DFT results

Task: estimate the DFT (PBE) result for C replacing N (C(N)) (site 2 of 4) in HfN3Ti2 [P2/m, #10] (8.33% C-doped).
Answer: cell length a 5.354 angstrom, b-axis lattice constant 3.103 angstrom, length of lattice vector c 7.556 angstrom, average of the 6 shortest interatomic distances from the doping site 2.198 angstrom and ΔV/V (per-atom volumes) 0.553 %

Q: What does DFT (PBEsol) give for Ag2Li2Sc [C2/m, #12]?
A: The cell length a is 8.974 angstrom, the b-axis lattice constant is 4.096 angstrom and the length of lattice vector c is 6.228 angstrom.

Q: What does DFT (PBEsol) give for LiNaNb2O6 [R3, #146]?
A: The cell length a is 5.342 angstrom and the length of lattice vector c is 13.81 angstrom.

Task: estimate the DFT (PBE) result for ilmenite LiNbO3.
Answer: cell length a 5.242 angstrom and length of lattice vector c 14.43 angstrom
When it is measured, a = 5.212, c = 14.356 Å (powder, Powder X-ray Rietveld refinement).

Task: estimate the DFT (PBE) result for Al substituting for B in w-BN [P63mc] (1 in 24).
Answer: cell length a 2.580 angstrom, length of lattice vector c 4.258 angstrom, average of the 4 shortest interatomic distances from the doping site 1.781 angstrom and ΔV/V (per-atom volumes) 2.993 %

Q: What does DFT (PBE) give for In3Ga2As3Sb2 [R3m]?
A: The cell length a is 4.385 angstrom, the length of lattice vector c is 53.82 angstrom, the ρ_calc is 5.294 g/cc, the average nearest-neighbor distance is 2.616 angstrom and the closest atom–atom distance is 2.497 angstrom.

Task: estimate the DFT (PBE) result for S replacing Cl (S(Cl)) in Cl6Cs2Pt [Fm-3m, #225] (1 out of 24).
Answer: cell length a 10.60 angstrom, mean shortest interatomic distance from the doping site 2.282 angstrom and ΔV/V (per-atom volumes) 0.106 %

Task: estimate the r2SCAN meta-GGA result for B2 AlNi.
Answer: cell length a 2.861 angstrom
Measurements on it find a = 2.887 Å (B2 (CsCl type), stoichiometric).

Task: estimate the r2SCAN meta-GGA result for NbRu4TaTi2 [R-3m, #166].
Answer: cell length a 4.405 angstrom and length of lattice vector c 21.62 angstrom

Q: What does r2SCAN meta-GGA give for S replacing C (S(C)) (next to 6 Zr) in C4NbZr3 [R-3m, #166] (1 out of 16)?
A: The cell length a is 3.314 angstrom, the length of lattice vector c is 32.45 angstrom, the average of the 6 shortest interatomic distances from the doping site is 2.494 angstrom and the ΔV/V (per-atom volumes) is 2.258 %.

Task: estimate the DFT (PBEsol) result for HfN3NbZr [Imm2, #44].
Answer: cell length a 3.159 angstrom, b-axis lattice constant 4.465 angstrom, length of lattice vector c 9.544 angstrom, ρ_calc 9.981 g/cc, average nearest-neighbor distance 2.215 angstrom and closest atom–atom distance 2.187 angstrom

Task: estimate the PBE+D3(BJ) result for gray selenium (Se).
Answer: cell length a 4.066 angstrom and length of lattice vector c 5.131 angstrom
Experiment gives Se (P3221) a = 4.364, c = 4.959 Å (trigonal (A8)).